Simulation summary

12R-Ba$_4$Mn$_3$NbO$_{12}$ was studied in r2SCAN, where its largest local moment equals 2.87 μ_B, its magnetization equals 0.00 T and its energy gain of the FM state over the most stable alternative spin configuration equals -29 meV per magnetic atom.

Within r²SCAN+U, MnBO$_3$ in P2$_1$/c is found to have a largest local moment of 3.45 μ_B, a magnetization of 1.02 T and an energy gain of the FM state over the most stable alternative spin configuration of 5 meV per magnetic atom.

Within r2SCAN, Rb2MoO4 in Fd-3m is found to have a magnetic moment of 0.00 Bohr magnetons per atom.

Within r2SCAN, Na2CuCoF6 in P1 is found to have a calculated density of 3.92 g cm⁻³, an energy relative to competing phases of 17 meV atom⁻¹ and a cohesive energy per atom of 4.02 eV atom⁻¹.

Nb$_5$NiAuGa in Fmmm was studied in r2SCAN, where its calculated density equals 9.84 g cm⁻³, its energy relative to competing phases equals 44 meV atom⁻¹, its cohesive energy per atom equals 5.60 eV atom⁻¹ and its DOS at the Fermi level equals 0.91 per eV per atom.

γ-MoC in P$\bar{6}$m2 (compare: mixture) was studied in PBE, where its volume per atom (PBE) equals 10.40 Å³ per atom and its formation energy ΔE$_f$ at the Perdew–Burke–Ernzerhof level equals -0.123 eV atom⁻¹. In experiments on it, the formation enthalpy is -8.4 kJ/mol (simple hexagonal, 298 K).

GdNi$_2$P$_2$ in I4/mmm was studied in r2SCAN, where its largest local moment equals 7.03 μ_B, its magnetization equals 0.00 T, its absolute value of the spin polarization at E$_F$ equals 0.0 % and its energy gain of the FM state over the most stable alternative spin configuration equals -5 meV per magnetic atom.

RbAuS$_2$ in Pmmm was studied in r2SCAN, where its calculated density equals 5.09 g cm⁻³, its energy relative to competing phases equals 10 meV atom⁻¹ and its cohesive energy per atom equals 3.20 eV atom⁻¹.

WO$_2$I$_2$ in C2/c was studied in HSE06+D3, where its V/N equals 24.1 Å³ per atom.

Within BEEF-vdW, AgTaS$_3$ in Cmcm is found to have a V/N of 19.3 Å³ per atom. Experimentally, it has a volume of 18.39 Å³/atom (diffraction).

Within PBE, ScMgNi$_4$ in R$\bar{3}$m is found to have a heat of formation of -0.39 eV atom⁻¹.

Ba$_3$La$_2$Cu$_4$O$_{10}$ in I4mm was studied in PBEsol (remark: the magnetic order is undecided), where its largest local moment equals 0.13 μ_B, its magnetization equals 0.02 T, its absolute value of the spin polarization at E$_F$ equals 44 % and its energy gain of the FM state over the most stable alternative spin configuration equals 0.0 meV per magnetic atom.

KSrMo2O6 in I-4m2 was studied in r²SCAN+U, where its heat of formation equals -2.38 eV atom⁻¹.

CrW$_2$O$_6$ in P4$_2$/mnm was studied in r²SCAN+U, where its largest local moment equals 2.55 μ_B, its magnetization equals 0.70 T and its energy gain of the FM state over the most stable alternative spin configuration equals 14.3 meV per magnetic atom.

Within a learned potential, on a structure that the potential relaxed and DFT didn't, CsNaFePO$_5$ in P2$_1$/m is found to have a mean atomic volume of the structure optimised with a machine-learned potential and not with DFT of 16.86 Å³ per atom, a MLFF formation energy E$_{form}$ of the MLFF-optimised structure without DFT re-optimisation of -2.278 eV atom⁻¹ and a MLP-predicted formation energy with respect to competing phases for a structure relaxed by the MLP only, without DFT of 48 meV atom⁻¹.

Within HSE06, NaAgP$_2$S$_6$ in C2 is found to have a calculated smallest direct band-gap energy E$_g$,dir of 2.88 eV, a calculated density of 2.65 g cm⁻³ and an energy relative to competing phases of 12 meV atom⁻¹.